compound & symmetry & system & theory & result & experiment \\
\hline
Al3 Mo1 Si1 V1 & #5 & - & DFT (r2SCAN) & volume 14.6 A^3/atom & - \\
NaGaTe2 & I4/mcm & - & hybrid DFT (HSE06) & computed energy band gap 0.86 eV & - \\
O4 Pb1 Zn2 & #91 & - & r²SCAN+U & net spin moment 0.00 μB/atom & - \\
Be3 Te4 Zn1 & #215 & - & DFT (r2SCAN) & computed minimum direct band gap 2.26 eV & - \\
Ga(NO2)3 & R-3c & - & DFT (r2SCAN) & net spin moment 0.00 μB/atom & - \\
Sn3Te2Se & P-3m1 & - & r²SCAN+rVV10 & bulk elastic modulus 50 GPa & - \\
Ni4 P4 Tb3 & #71 & - & DFT (r2SCAN) & E$_{form}$ -1.25 eV/atom & - \\
indium oxide & #166 & - & r²SCAN+rVV10 & shear elastic modulus 19 GPa; Young's modulus (Y) 54 GPa & In2O3 (phase not stated): Young's modulus = 160.03 GPa (film, 298 K, crystallised by plasma bombardment at -800 V bias, on glass, 30 nm indentation depth, nanoindentation) \\
Al8 N1 Na7 O15 Sr1 & #1 & - & DFT (r2SCAN) & volume 12.6 A^3/atom & - \\
Mg3WO6 & Pc & - & r²SCANh & net spin moment 0.00 μB/atom & - \\
Al4 Cs2 I1 Sb3 Te2 & #115 & - & r²SCAN+rVV10 & computed energy band gap 1.36 eV & - \\
Cu7 Mg1 V10 & #38 & - & DFT (r2SCAN) & volume 12.8 A^3/atom & - \\
Pb1 Pt2 Sb1 & #59 & (103) slab & DFT-PBEsol & E$_{surf}$ 0.80 J/m^2 & - \\
Al7 Cr3 Te14 & #143 & - & r²SCAN+rVV10 & E$_{form}$ -0.48 eV/atom & - \\
Ag24 As1 Pd11 & #8 & - & DFT (r2SCAN) & net spin moment 0.00 μB/atom & - \\
As2 Mg4 Se2 Te3 Zn4 & #160 & - & r²SCAN+rVV10 & E$_{form}$ -0.72 eV/atom & - \\
Ta1 W8 & #164 & - & DFT (r2SCAN) & volume 16.1 A^3/atom & - \\
lanthanum oxide & #186 & - & DFT (r2SCAN) & volume 16.7 A^3/atom & La2O3 (Ia-3): volume = 18.62 Å³/atom (diffraction) \\
GaGeVO5 & Pnma & - & DFT (r2SCAN) & ρ$_{calc}$ 4.66 g/cm3; energy above the convex hull of competing phases 41 meV atom⁻¹; atomization energy per atom 5.33 eV/atom & - \\
Mo1 Si1 & #129 & hydrogen interstitial & DFT (r2SCAN) & binding energy for single-H insertion -0.41 eV; ΔV on adding one H atom 2.9 Å³; change in total magnetic moment of the cell on adding one H atom 0.00 Bohr magnetons & - \\
Al4 Cu9 Sr1 & #140 & (101) slab & DFT (r2SCAN) & E$_{surf}$ 1.54 J/m^2 & - \\
Be4 Pd1 Zn1 & #51 & - & DFT (r2SCAN) & ρ$_{calc}$ 5.87 g/cm3; energy above the convex hull of competing phases 32 meV atom⁻¹; atomization energy per atom 3.75 eV/atom; density of states at the Fermi energy 0.13 per eV per atom & - \\
Ga3 La1 Pd2 & #191 & (10-10) slab & RPBE & adsorption energy of atomic hydrogen at the GGA-RPBE level -0.28 eV; CO adsorption energy (RPBE) -0.73 eV; difference in adsorption energy (H minus CO) calculated with the RPBE functional 0.45 eV & - \\
ordered KTa$_{0.5}$Nb$_{0.5}$O$_{3}$ & #99 & (001) slab & DFT (r2SCAN) & E$_{surf}$ 0.80 J/m^2 & - \\